With r²SCAN, we obtain for Y2Rh3Sn5 (Cmc21) (axes a < c < b) a lattice constant a of 4.413 Å, a lattice constant b of 26.378 Å and a lattice constant c of 7.223 Å. In the lab, it shows a = 4.387, b = 26.212, c = 7.155 Å (diffraction, on the paper's own axes).
With LDA, we obtain for rutile TiO2 with 1 Mg for Ti and 1 O vacancy in 8 formula units (lowest arrangement found, stress-free, space group Cm, the ideal rutile cell's axes a ≤ b) (remark: not checked against measurements) a lattice constant a of 4.565 Å, a lattice constant b of 4.565 Å, a lattice constant c of 2.952 Å, a volume per formula unit of 30.76 Å³ and a largest deviation of a cell angle from 90° of 1.5 degrees.
Calculations on rutile TiO2 with 1 Ti replaced by La and 1 O by Cl in a supercell of 8 formula units (lowest arrangement found, stress-free, space group Imm2, the ideal rutile cell's axes a ≤ b) with r2SCAN+rVV10 (remark: not checked against measurements) yield a lattice constant a of 4.891 Å, a lattice constant b of 4.891 Å, a lattice constant c of 3.054 Å, a volume per formula unit of 36.18 Å³ and a largest deviation of a cell angle from 90° of 7.9 degrees.
With r2SCAN+rVV10, we obtain for polar orthorhombic (Pca21) HfO2 with Si on 6.25% of the cation sites (stress-free, one quasi-random Hf30Si2O64 cell) (remark: not checked against measurements) a lattice constant a of 5.270 Å, a lattice constant b of 4.988 Å and a lattice constant c of 5.017 Å.
With GGA-PBEsol, we obtain for polar o-ZrO2 with 18.8% of the cations replaced by Yb and 4.69% of the O sites left vacant as compensation (stress-free, one quasi-random Zr26Yb6O61 cell) (remark: not checked against measurements; the polar phase is strongly distorted) a lattice constant a of 5.218 Å, a lattice constant b of 5.112 Å and a lattice constant c of 5.127 Å.
With r²SCAN, we obtain for YNiGa4 (Cmcm) (axes a < c < b) a lattice constant a of 4.064 Å, a lattice constant b of 15.192 Å and a lattice constant c of 6.535 Å.
Calculations on Al0.75Sc0.25N with 8.33% cation-site La doping in the layered-hexagonal (h-BN-type) phase, layers held planar (clamped to the wurtzite phase's (0001) plane at 0% biaxial strain, one quasi-random Al32Sc12La4N48 cell) with r²SCAN (remark: not checked against measurements) yield a lattice constant a of 3.296 Å and a lattice constant c of 4.733 Å.
With LDA, we obtain for layered hexagonal AlN (layers constrained to be planar) with 16.7% of the cations replaced by Y atoms that fill adjacent basal planes one after another (stress-free, Al40Y8N48 cell) (remark: not checked against measurements) a lattice constant a of 3.432 Å and a lattice constant c of 4.231 Å.